Simulation summary

Within HSE06+D3, a sheet of HfS2 (space group R-3m) (4 layers) is found to have a computed band gap of 1.95 eV. Experiment gives bulk HfS2 (CdI2-type layered hexagonal, P-3m1) a band gap of 2.01 eV (single crystal, 300 K, optical absorption).
Within SCAN, SnPbTe<sub>2</sub> (space group R-3m) is found to have a computed band gap of 0.45 eV.
Within PBEsol, Mn<sub>2</sub>NbZr (space group P4/mmm) is found to have a computed band gap of 0.00 eV.
Pb<sub>6</sub>Te<sub>3</sub>Se<sub>2</sub>S (space group Pmm2) was studied in r²SCAN+rVV10, where its computed band gap equals 0.52 eV.
Within WC, WCa<sub>2</sub>O<sub>5</sub> (space group C2) is found to have a computed band gap of 3.43 eV.
Within HISS, the (110) surface of NaPbIrH6 (space group F-43m) (5.2 Å film) is found to have a computed band gap of 3.18 eV.
Al<sub>7</sub>Ag<sub>2</sub>LaCa<sub>2</sub> (space group R-3m) was studied in N12-SX, where its computed band gap equals 0.00 eV.
Within PBEsol, the (010) face of In<sub>5</sub>Rh<sub>6</sub>La (space group Cmmm) (20.4 Å film) is found to have a computed band gap of 0.00 eV.